Calculated properties

At the r2SCAN+rVV10 level, rhombohedral Pt3Si2S6 (R-3m) shows a volume of 27 Å³/atom.

According to r2SCAN, hexagonal DyPt2Al (P63/mmc) has a volume of 18 Å³/atom.

At the r2SCAN+D4 level, monoclinic Si2H6ClF (Cm) shows a volume of 15 Å³/atom.

In experiments on Rb2PtC2 (P-3m1), the volume is 26.08 Å³/atom (diffraction). At the r2SCAN level, trigonal Rb2PtC2 (P-3m1) shows a volume of 26 Å³/atom.